Calculated properties

Task: estimate the r2SCAN result for cadmium selenide (P6₃/mmc).
Answer: volume 23.3 Å³/atom
In the lab, CdSe (P63mc) shows a volume of 28.05 Å³/atom (diffraction).

Q: What does PBE give for Mg₂Bi (I4/mmm)?
A: The volume is 25.9 Å³/atom.

Q: What does BLYP give for manganese telluride (R3̄m)?
A: The volume is 26.3 Å³/atom.
Measurements on MnTe (P63/mmc) find a volume of 25.25 Å³/atom (diffraction).

Q: What does PBEsol give for WCu (Pm3̄m)?
A: The volume is 13.5 Å³/atom.

Q: What does r2SCAN give for zinc phosphide (Ia3̄) (at 5 GPa)?
A: The volume is 17.2 Å³/atom.
Experimentally, Zn3P2 (P42/nmc) at ambient pressure has a volume of 18.59 Å³/atom (diffraction).

Task: estimate the LDA result for α-germanium selenide (Pnma).
Answer: volume 21.2 Å³/atom
Experiment gives it a volume of 22.57 Å³/atom (diffraction).

Task: estimate the PBEsol result for Fe₂AsBr (P6̄m2).
Answer: volume 16.6 Å³/atom

Q: What does PBEsol give for SnPbGe₂ (Pmm2)?
A: The volume is 24.0 Å³/atom.

Task: estimate the PET-OMat-S (machine-learned potential) result for HfMoCSi (R3m).
Answer: volume 14.3 Å³/atom

Q: What does Stillinger-Weber (force field) give for 4H-ZnS (P63mc) (started as P63mc (form 2))?
A: The volume is 19.7 Å³/atom.
Experiment gives ZnS (P63mc) a volume of 19.81 Å³/atom (4-layer polytype, diffraction).

Q: What does PBE give for Ni8CN (P4/mmm) (spins ferromagnetic)?
A: The volume is 10.4 Å³/atom.

Q: What does PBEsol give for CoCuAl (I4mm)?
A: The volume is 11.5 Å³/atom.

Task: estimate the r2SCAN result for Ti3Hg (Pm-3m).
Answer: volume 17.4 Å³/atom
Experimentally, Ti3Hg (Pm-3m) has a volume of 18.07 Å³/atom (diffraction).

Task: estimate the PBEsol result for Ag₄PdNiSn₂ (Pm) (+2% biaxial strain in the (001) plane).
Answer: volume 16.9 Å³/atom

Task: estimate the PBE result for ScInN2 (P3m1) (+0.75% biaxial strain in the (0001) plane).
Answer: volume 15.5 Å³/atom

Q: What does PBEsol give for LaScO3 (I4/mcm) (at 7.5 GPa)?
A: The volume is 12.4 Å³/atom.
Experiment gives LaScO3 (Pnma) at ambient pressure a volume of 13.31 Å³/atom (diffraction).

Task: estimate the MACE-MPA-0 (machine-learned potential) result for Ga2PN (Ima2) (C2 order).
Answer: volume 16.1 Å³/atom

Task: estimate the r2SCAN result for YScInN₃ (C2/m) (at 16 GPa).
Answer: volume 12.1 Å³/atom

Task: estimate the LDA result for nickel oxide (R3̄m).
Answer: volume 8.4 Å³/atom
Experiment gives NiO (Fm-3m) a volume of 9.11 Å³/atom (diffraction).

Task: estimate the GFN1-xTB (tight binding) result for AlB3N4 (Imm2) (remark: doubtful: it relaxed to a cell whose proportions differ from the given one's by over 8%).
Answer: volume 11.5 Å³/atom

Q: What does r2SCAN+rVV10 give for SrSnBr₄ (P4/nmm) (at 3 GPa)?
A: The volume is 28.0 Å³/atom.

Task: estimate the PBEsol result for Ge₂HfSiO₆ (I4mm) (at 6 GPa).
Answer: volume 10.9 Å³/atom

Q: What does r2SCAN give for GeOSe (P213)?
A: The volume is 14.8 Å³/atom.

Task: estimate the r2SCAN result for TiTa₈AlC₆ (P6̄m2) (remark: doubtful).
Answer: volume 13.0 Å³/atom

Task: estimate the SevenNet-l3i5 (machine-learned potential) result for InScO3 (R32).
Answer: volume 12.6 Å³/atom

Task: estimate the PET-MAD-S 1.6 (machine-learned potential) result for wurtzite beryllium telluride.
Answer: volume 22.7 Å³/atom

Q: What does MACE-MPA-0 (machine-learned potential) give for CoIrNiSi6 (P3m1)?
A: The volume is 14.0 Å³/atom.

Q: What does r2SCAN give for BaPtSi₃ (I4mm)?
A: The volume is 19.7 Å³/atom.

Task: estimate the rev-vdW-DF2 result for PtSiCSn (R3m).
Answer: volume 16.4 Å³/atom

Q: What does r2SCAN give for Mg2Zn5O7 (R3m) (at 4 GPa)?
A: The volume is 11.5 Å³/atom.

Task: estimate the PBE result for wurtzite gallium phosphide (P6₃mc) (+1.6% biaxial strain in the (10-10) plane).
Answer: volume 21.3 Å³/atom
Experimentally, unstrained GaP (F-43m) has a volume of 20.24 Å³/atom (diffraction).

Task: estimate the PBEsol result for SnPbGeSi (Pmm2) (-1.5% biaxial strain in the (001) plane).
Answer: volume 28.6 Å³/atom